According to revTPSS, tetragonal SrPbSn2O6 (No. 125) (remark: doubtful: it includes the strain energy of another functional's geometry) has a formation energy of -1.9 eV/atom.
At the GGA-PBEsol level, hexagonal Rh4Co5Ni (No. 187) shows a volume of 12 Å³/atom.
At the GGA-PBEsol level, trigonal MgHg2Zn3Te6 (No. 156) ((10-10) in-plane biaxial strain of -1.2%) shows a hole mass (harmonic mean over directions) of 0.124 m_e, an energy relative to the unstrained cell of 2.158 meV/atom and a mean in-plane stress, positive in tension of -0.897 GPa.
According to MACE-MPA-0 (machine-learned potential), trigonal InAl3P3As (No. 156) has a formation energy of -0.5 eV/atom.
At the r2SCAN+SOC level, rhombohedral HfZn3Ga3 (No. 166) shows a formation energy of -0.2 eV/atom.
At the vdW-DF3-opt2 level, trigonal CdMg5S5Se (No. 156) shows a formation energy of -1.4 eV/atom.
According to HSE06+D3(BJ), orthorhombic CTe2 (carbon ditelluride) (No. 64) (under 3 GPa pressure) has a volume of 23 Å³/atom.
According to GGA-PBEsol, TiCu4 (I4/m) (+4.5% biaxial strain in the (001) plane) has a volume of 12 Å³/atom.
According to HSE, cubic YbPo (No. 225) (remark: doubtful: it includes the strain energy of another functional's geometry) has a formation energy of -1.5 eV/atom.
According to r²SCAN, tetragonal LaMnGe (No. 129) (uniaxially strained by -1% along [001]) (remark: doubtful: it relaxed to a cell whose proportions differ from the given one's by over 8%) has a density of states within about 0.2 eV of the Fermi level of 0.456 states/eV per atom, a spin polarisation near the Fermi level of -52.70 %, a largest spin moment on one atom of 4.024 μB, an orbital moment of the most magnetic element of 0.006 μB, an energy relative to the unstrained cell of 0.353 meV/atom and a uniaxial stress, positive in tension of -0.564 GPa. In the lab, unstrained LaMnGe (P4/nmm) shows an ordered moment of 2.41 μB (for Mn, 280 K, neutron powder diffraction).
At the evGW0@r2SCAN level, tetragonal Rb3NbO4 (No. 121) ((100) in-plane biaxial strain of +1.5%) shows a calculated smallest direct gap of 5.330 eV.
According to HSE, orthorhombic ScAuSnS3 (No. 63) has a calculated smallest direct gap of 1.798 eV.
According to r2SCAN+D3(BJ), monoclinic C4H6N2Te3 (No. 14) has a mean electron effective mass of 2.23 m_e.
At the HSE level, Ti3Te (Pm-3n) shows a lowest optical phonon at the zone centre (negative if imaginary) of 101.6 cm⁻¹.
At the PBE0 level, monoclinic NaGaCl3Br (No. 8) (-3.6% strain along the [010] axis, no transverse cell relaxation) shows a calculated smallest direct gap of 6.052 eV.
At the GGA-PBEsol level, α-Sr2CrO4 (No. 139) (120° spiral magnetic order) shows a volume of 13 Å³/atom. As measured, Sr2CrO4 (Pna21) has a volume of 14.80 Å³/atom (diffraction).